Computed values

Fe$_2$LaCaC$_2$ (space group Imma)
functional: LDA
calculated energy gap: 0.00 eV

ZrSiO4 (space group P63mc)
functional: LDA
calculated energy gap: 4.80 eV
measured: ZrSiO4 (amorphous): band gap 6.0 eV

Ge$_3$Si$_5$ (space group I$\bar{4}$2m)
functional: HSE06
calculated energy gap: 1.04 eV

Heusler InAg$_2$La
functional: HSE06
calculated energy gap: 0.00 eV

Cu$_4$Zr$_3$Ge$_2$ (space group P$\bar{6}$2m)
functional: HISS
calculated energy gap: 0.00 eV

SeO2 (space group Ima2)
functional: ωB97X
calculated energy gap: 8.94 eV

LiYTe2 (space group R-3m)
functional: HSE06
calculated energy gap: 1.66 eV

ZrAs$_2$O$_6$F$_2$ (space group P$\bar{3}$m1)
functional: DD-RSH-CAM
calculated energy gap: 8.57 eV

Ba2H2BrCl3 (space group Pm)
functional: HSE06
calculated energy gap: 6.36 eV

AuCs$_2$Cl (space group Cmcm)
functional: PBEsol
calculated energy gap: 0.43 eV

FeSi-type RuSi (space group P213), -1.5% uniaxial strain along [001]
functional: LDA
remark: doubtful: the gap is so narrow that the bands may be crossed or inverted
calculated energy gap: 0.14 eV
measured: unstrained RuSi (P213): band gap 0.31 eV (activated resistivity)

Rh$_6$Sm$_2$BC (space group Fm$\bar{3}$m)
functional: HISS
calculated energy gap: 0.00 eV